Calculated properties

[GGA-PBE] NbTiSr2O6 (P4/mmm), -1.5% (001) biaxial strain: density of states within about 0.2 eV of the Fermi energy = 0.204 states/eV per atom, energy relative to the unstrained structure = 7.273 meV per atom, mean biaxial stress (tension positive) = -6.031 GPa
[PET-OMat-S (machine-learned potential)] Al4In4Sb5As3 (P3m1): softest optical mode frequency at q = 0 (negative if unstable) = 20.32 cm-1
[GGA-PBEsol] Pt2Mo-type Ni2Mo, -1% (001) biaxial strain: density of states within about 0.2 eV of the Fermi energy = 0.694 states/eV per atom, average electron speed at the Fermi level = 3.867 10⁵ m/s, energy relative to the unstrained structure = 3.691 meV per atom, mean biaxial stress (tension positive) = -4.815 GPa
[GGA-PBEsol] ordered Sn0.5Si0.5O2 (C2) (remark: doubtful): direction-averaged hole mass mh (harmonic mean) = 7.898 m_e
[vdW-DF-cx] NiPdPtMn (Pmmm): density of states within about 0.2 eV of the Fermi energy = 0.943 states/eV per atom, average electron speed at the Fermi level = 3.168 10⁵ m/s, spin polarization ratio near the Fermi energy = 1.98 %, maximum site-projected spin moment = 3.476 μB
[GGA-PBEsol] Al6Cu5Pt (Pmmm): E_f = -0.32 eV/atom
[GGA-PBEsol] fcc copper (remark: doubtful): bulk modulus B = 176 GPa; vs lab value: bulk modulus = 137 GPa (300 K)
[GGA-PBEsol] ordered Mg0.125Zn0.875Te (Pm), uniaxial strain ε = +1.6% along [100]: lattice parameter a = 7.591 Å, lattice parameter b = 4.284 Å, cell parameter along the c axis = 14.17 Å, calculated density = 5.416 g/cm³, average nearest-neighbor distance = 2.640 Å, smallest first-neighbour distance of magnesium = 2.733 Å
[PBEsol+U] HFeO2 (P-1): net magnetic moment μ = 0.00 μ_B/atom
[RPBE+D3] trigonal elemental selenium (P3_221) (remark: doubtful: it relaxed to a cell whose proportions differ from the given one's by over 8%): volume per atom = 28.0 A^3/atom; vs lab value: volume = 27.10 Å³/atom (diffraction)
[GGA-PBEsol] InKOSe (Pmm2), uniaxial strain ε = +2.4% along [100]: lattice parameter a = 3.670 Å, lattice parameter b = 4.192 Å, cell parameter along the c axis = 6.741 Å, calculated density = 3.985 g/cm³, average nearest-neighbor distance = 2.364 Å, smallest first-neighbour distance of indium = 2.140 Å
[SevenNet-0 (machine-learned potential)] NiIrRuSi6 (I4mm): E_f = -0.44 eV/atom
[PET-MAD-S 1.6 (machine-learned potential)] ordered In0.25Ga0.5Al0.25Sb (R3m), +1.5% (0001) biaxial strain: energy relative to the unstrained structure = 4.474 meV per atom, mean biaxial stress (tension positive) = 1.501 GPa
[rev-vdW-DF2] WSbF (P-6m2): calculated density = 9.982 g/cm³, average nearest-neighbor distance = 2.595 Å, lattice parameter a = 3.025 Å, cell parameter along the c axis = 13.63 Å, average Sb-site bond length (9 nearest neighbors) = 2.968 Å
[GGA-PBEsol] WMo6C7 (P-6m2), -1.6% biaxial strain in the (11-20) plane: density of states within about 0.4 eV of the Fermi energy = 0.212 states/eV per atom, energy relative to the unstrained structure = 13.93 meV per atom, mean biaxial stress (tension positive) = -13.93 GPa
[DFT-LDA] ordered BaHf0.5Zr0.5O3 (P4/mmm), under 1.5 GPa pressure (remark: doubtful): direction-averaged hole mass mh (harmonic mean) = 1.162 m_e
[DFT-LDA] InTlSe2 (I4/mcm): calculated density = 8.011 g/cm³, average nearest-neighbor distance = 2.856 Å, lattice parameter a = 7.558 Å, cell parameter along the c axis = 6.925 Å, average Tl-site bond length (4 nearest neighbors) = 2.730 Å; vs lab value: density = 7.18 g/cm³ (tetragonal, single crystal, 293 K), a = 8.075 Å
[GGA-PBEsol] ordered Sc0.5Al0.5BN2 (Pm): volume per atom = 8.5 A^3/atom
[GLLB-SC] CaCdMg2Se4 (Cm), +1% (001) biaxial strain: calculated smallest valence-to-conduction band gap at the same k-point = 3.640 eV
[SevenNet-l3i5 (machine-learned potential)] Co2PdSi3 (P4mm) (remark: doubtful: it relaxed to a cell whose proportions differ from the given one's by over 8%): softest optical mode frequency at q = 0 (negative if unstable) = 65.44 cm-1
[DFT-LDA] Mg3ZnO4 (Pm-3m): calculated band gap = 2.45 eV
[r2SCAN meta-GGA] GeSe2, sheet: EA = 5.77 eV
[SevenNet-l3i5 (machine-learned potential)] Nb2TaSrO6 (Amm2), uniaxial strain ε = -1.6% along [001]: energy relative to the unstrained structure = 2.157 meV per atom, axial stress under uniaxial loading (tensile positive) = -3.279 GPa
[PBE0@PBE] CdZn3S4 (P3m1), +1.5% biaxial strain in the (0001) plane: calculated band gap = 3.31 eV; vs lab value: Cd0.25Zn0.75S (alloy, P63mc): band gap = 3.2 eV (film, optical absorption)